## alpha-LiAlO2, -0.75% in-plane biaxial strain, (0001)-oriented (pseudocubic {111})
WC results
computed widest gap near the Fermi level: 6.616 eV
computed gap between filled and empty levels: 6.616 eV

## orthorhombic TaNbO5 (Pmc2_1, orthorhombic), neutral antisite Ta on the Nb sublattice (Ta_Nb), simulation box of 28 atoms
HSE06@PBE results
computed widest gap near the Fermi level: 4.664 eV
computed gap between filled and empty levels: 4.664 eV

## trigonal WMoS2Te2 (P3m1, trigonal)
DFT (LDA) results
computed widest gap near the Fermi level: 0.332 eV
computed gap between filled and empty levels: 0.332 eV

## monoclinic Pb6SSe5 (C2/m, monoclinic)
DFT (LDA) results
computed widest gap near the Fermi level: 0.334 eV
computed gap between filled and empty levels: 0.334 eV

## Al2O3 (Pnnm), P substituting for O (2-fold site), 8.33% P
DFT-PBE results
computed widest gap near the Fermi level: 0.942 eV
computed gap between filled and empty levels: 0.696 eV
experimental value: undoped Al2O3 (α, R-3c): band gap = 8.8 eV (300 K)

## hexagonal ordered W0.75Mo0.25Se2 (P-6m2, hexagonal), neutral Se-site vacancy (V_Se) (site 1 of 4), simulation box of 36 atoms
GFN1-xTB (tight binding) results
computed widest gap near the Fermi level: 0.543 eV
computed gap between filled and empty levels: 0.543 eV

## monoclinic GaAlO3 (Cm, monoclinic)
DFT-PBE results
computed widest gap near the Fermi level: 3.150 eV
computed gap between filled and empty levels: 3.150 eV
experimental value: GaAlO3 (alloy, R-3c): band gap = 6.45 eV (film, XPS energy-loss onset)

## rhombohedral ordered AlP0.5As0.5 (R3m, rhombohedral), neutral Al-site vacancy (V_Al) (next to 3 As and 1 P), simulation box of 28 atoms
HSEsol results
remark: doubtful: the moment doesn't fit the electron count, so bands are partly filled on this k-mesh
computed widest gap near the Fermi level: 1.105 eV
computed gap between filled and empty levels: 0.000 eV
net spin moment of the cell: 1.499 μB
largest spin moment on one atom: 0.300 μB

## monoclinic InCu7O4 (C2/m, monoclinic)
r2SCAN+SOC results
computed widest gap near the Fermi level: 0.644 eV
computed gap between filled and empty levels: 0.644 eV

## orthorhombic ordered Mg0.25Zn0.75Te (Amm2, orthorhombic), at a (001) biaxial strain of -0.75%
DFT-PBEsol results
computed widest gap near the Fermi level: 1.226 eV
computed gap between filled and empty levels: 1.226 eV
experimental value: unstrained Mg0.25Zn0.75Te (alloy, F-43m): band gap = 2.4 eV (UV-vis-NIR transmittance)

## orthorhombic MgCdPCl (I2_12_12_1, orthorhombic)
PBE0@PBE results
computed widest gap near the Fermi level: 3.192 eV
computed gap between filled and empty levels: 3.192 eV

## trigonal WMoSe3Te (P3m1, trigonal)
rev-vdW-DF2 results
computed widest gap near the Fermi level: 0.719 eV
computed gap between filled and empty levels: 0.719 eV

## Sc2InAlO6 (R3)
DFT-PBEsol results
computed widest gap near the Fermi level: 3.759 eV
computed gap between filled and empty levels: 3.759 eV

## tetragonal ordered W0.75Mo0.25O3 (P4, tetragonal), Ta-for-W substitution (Ta_W) (site 3 of 3), 1 out of 6
DFT-PBE results
computed widest gap near the Fermi level: 0.253 eV

## monoclinic ordered Ge0.5Si2.5N4 (Pm, monoclinic), Al-for-Si substitution (Al_Si) (site 4 of 5), 1 out of 10
PBE+D3 results
remark: doubtful: the moment doesn't fit the electron count, so bands are partly filled on this k-mesh
computed widest gap near the Fermi level: 3.989 eV
computed gap between filled and empty levels: 0.000 eV

## hexagonal KCaCO3F (P-6m2, hexagonal)
HSE06@PBE results
computed widest gap near the Fermi level: 6.089 eV
computed gap between filled and empty levels: 6.089 eV

## BiSbTe3, neutral antisite Bi on the Sb sublattice (Bi_Sb) in a sheet, simulation box of 20 atoms
HSE06@PBE results
computed widest gap near the Fermi level: 1.240 eV
computed gap between filled and empty levels: 1.240 eV

## rhombohedral ScInGa2O6 (R3, rhombohedral), neutral Ga-site vacancy (V_Ga) (site 2 of 2), simulation box of 40 atoms
SCAN results
computed widest gap near the Fermi level: 2.629 eV
computed gap between filled and empty levels: 0.671 eV

## trigonal Ga5AlN6 (P31m, trigonal), C-for-N substitution (C_N) (site 3 of 3), x_C = 5.56%
mBJ results
computed widest gap near the Fermi level: 2.526 eV
computed gap between filled and empty levels: 0.000 eV

## cubic RbAu (Pm-3m, cubic), Ba-for-Rb substitution (Ba_Rb), x_Ba = 12.5%
r2SCAN+D4 results
computed widest gap near the Fermi level: 0.322 eV
computed gap between filled and empty levels: 0.000 eV

## Sb2Se2Te (R3m), Br substituting for Te, under +2% of biaxial strain in the (0001) plane, 1 in 7
r2SCAN+rVV10 results
remark: doubtful
computed widest gap near the Fermi level: 0.360 eV

## rocksalt NaH, Mg-for-Na substitution (Mg_Na), 1 out of 16
DFT (r2SCAN) results
computed widest gap near the Fermi level: 3.676 eV
computed gap between filled and empty levels: 0.000 eV

## wollastonite (CaSiO3) (P-1, triclinic), neutral O-site vacancy (V_O) (site 4 of 9), simulation box of 30 atoms
DFT (r2SCAN) results
computed widest gap near the Fermi level: 3.710 eV
computed gap between filled and empty levels: 3.710 eV

## monoclinic ordered Ga0.75Al0.25N (Pm, monoclinic), C-for-N substitution (C_N) (site 1 of 4), x_C = 12.5%
DFT-PBEsol results
remark: doubtful: the moment doesn't fit the electron count, so bands are partly filled on this k-mesh
computed widest gap near the Fermi level: 1.733 eV
computed gap between filled and empty levels: 0.000 eV
experimental value: Ga0.75Al0.25N (alloy): optical gap = 4.2 eV (film, nanostructure, 10 K, approximate absorption edge, waveguide layer in GaN quantum dot heterostructure, photoluminescence excitation)